DFT results

## cuprite (Cu2O), -0.5% biaxial strain in the (001) plane
rev-vdW-DF2 results
electron effective mass m*: 0.94 m_e
experimental value: unstrained Cu2O (cuprite, Pn-3m): electron mass = 0.99 m_e

## rock-salt SrSe (Fm-3m)
WC results
electron effective mass m*: 0.37 m_e

## ZnMgO2 (No. 115), -1% biaxial strain in the (100) plane
PBE+rVV10L results
electron effective mass m*: 0.26 m_e

## GaP, on the lattice of AlP
GGA-PBEsol results
electron effective mass m*: 0.32 m_e
experimental value: GaP (F-43m): electron mass = 0.25 m_e (n-type, cyclotron mass, B along [100], pulsed-field cyclotron resonance)